Calculated properties

BiCoLa2Ca (space group P4/mmm, no. 123), neutral bismuth self-interstitial (Bi_i), 30-atom cell, from the pure elements by DFT-r2SCAN → formation energy E_f 1.7 eV
(11-20)-oriented Bi2AcLi3 surface (space group P-3m1, no. 164), 7.1 Å film by r²SCAN+SOC (remark: doubtful: it includes the strain energy of another functional's geometry) → surface energy 0.7 J/m^2
Pt4S3Se5, two-dimensional crystal by DFT-HSE06 → calculated maximum bandgap in the neighbourhood of the Fermi energy 2.088 eV, calculated gap between the highest occupied and lowest unoccupied levels 2.088 eV
(10-10)-oriented Zn2Ni2Ge surface (space group P-3m1, no. 164), 3.4 Å film by DFT-r2SCAN → surface energy 1.8 J/m^2
YbOBr (space group P4/nmm) by HSE06+D3(BJ) → volume per atom 18 A^3/atom [observed: volume = 19.84 Å³/atom (diffraction)]
Pd3RuSi4 (space group Pm, no. 6) by DFT-PBEsol → volume per atom 14 A^3/atom
IGZO (space group R3m, no. 160) by DFT-HSE06 → calculated maximum bandgap in the neighbourhood of the Fermi energy 3.034 eV, calculated gap between the highest occupied and lowest unoccupied levels 3.034 eV [observed: InGaZnO4 (R-3m): band gap = 3.5 eV (single crystal)]
LaRhPdGa2 (space group I-4m2), Zn substituting for Ga, 1 in 10 by DFT-r2SCAN → lattice constant a 4.253 Å, c 10.55 Å, ⟨d⟩ from the doped site to its 5 NNs 2.547 Å, change in average atomic volume -0.188 %
InMg5 (space group C2/m, no. 12), substitutional aluminum on the magnesium site (Al_Mg) (site 3 of 3), 1 in 45 by mBEEF (remark: doubtful: it includes the strain energy of another functional's geometry) → energy of substitution 0.2 eV
OsBa2H6 (space group Fm-3m, no. 225) by OFR2 → volume per atom 14 A^3/atom
CsBiNb2O7 (space group Pmc21), neutral Cs vacancy, 44-atom cell by HISS → calculated maximum bandgap in the neighbourhood of the Fermi energy 3.671 eV, calculated gap between the highest occupied and lowest unoccupied levels 0.917 eV, total spin magnetic moment of the cell 1 μ_B, highest spin moment of any atom 0.276 μ_B
C40 titanium disilicide (space group P6222, no. 180), substitutional tantalum on the titanium site (Ta_Ti), 16.7% Ta by DFT-PBEsol → mean density of states in a window of roughly ±0.4 eV centred on EF 0.366 states/eV per atom
NbRhAu (space group I4mm), (110) surface, 11.9 Å film by WC (remark: doubtful: it includes the strain energy of another functional's geometry) → surface energy 1.7 J/m^2
Tl2MnSnCl6 (space group R-3), (10-10) surface, 8.6 Å film by DFT-PBEsol (remark: not the ground state) → E_vac − E_CBM 3.4 eV
TaMnGe (space group P-62m), Zr substituting for Ta, 1 in 9 by HSE03 → mean density of states in a window of roughly ±0.4 eV centred on EF 0.366 states/eV per atom, spin polarization near EF 24.52 %, total spin magnetic moment of the cell 27.89 μ_B, highest spin moment of any atom 3.584 μ_B
(101)-oriented Nb5SiAs2 surface (space group I4/mcm, no. 140), 11.4 Å film by DFT-HSE06 (remark: doubtful: it includes the strain energy of another functional's geometry) → surface energy 1.9 J/m^2